Crystal & Symmetry & Case & experiment & Method & Remark & Result \\
\hline
Mn2NiWO6 & R3 & - & - & PBE+U & - & unit-cell parameter a 5.324 Å; c-axis lattice parameter 14.02 Å \\
K2In3 & I4/mmm & - & - & HISS+SOC & - & calculated bandgap energy 0.61 eV \\
Mg₂Pt₂ZnIn & #115 & - & - & r2SCAN+D3(BJ)-ATM & - & formation energy from the elements -0.58 eV/atom \\
Cs4RbKSb2 & P-62m & - & - & PET-OMat-S (machine-learned potential) & - & frequency of the lowest Γ-point optical mode (negative values denote imaginary frequencies) 28.12 cm^-1 \\
MnGeCl₄ & #12 & - & - & DFT-LDA & - & bulk modulus K 27 GPa \\
Heusler MnNi2Sb & Fm-3m & -1% uniaxial strain along [001] & - & GGA-PBEsol & - & D_calc 9.176 g/cm3; mean nearest-neighbour (NN) spacing 2.586 Å; shortest Sb–X distance (X in the first shell) 2.586 Å; longest Sb–neighbour distance in the first coordination sphere 2.586 Å; strain averaged over the two transverse directions 0.517 % \\
CuSnGeO₅ & #15 & in the CdSnGeO₅ lattice & - & vdW-DF-cx & - & net magnetization 0.12 μB/atom \\
UCuP2 & I4/mmm & - & net moment 0.245 μB/atom (by magnetic measurements, on a single crystal) & LDA (VWN) & - & net magnetization 0.37 μB/atom \\
Sc₂N & #186 & - & - & rSCAN & - & electronic DOS in a window of about ±0.2 eV centered on the Fermi energy 0.703 states/eV per atom \\
Co₃Cd₂ & #123 & - & - & SevenNet-0 (machine-learned potential) & doubtful: it relaxed to a cell whose proportions differ from the given one's by over 8% & bulk modulus K 114 GPa \\
L10 AuCu & P4/mmm & +0.8% uniaxial strain along [110] & unstrained AuCu (P4/mmm): volume 14.39 Å³/atom (diffraction) & TPSS & - & V/N 14.5 A^3/atom \\
Cu₃SbTe₄ & #121 & biaxial ε∥ = +1%, (001) plane & - & HSE & - & calculated bandgap energy 0.00 eV \\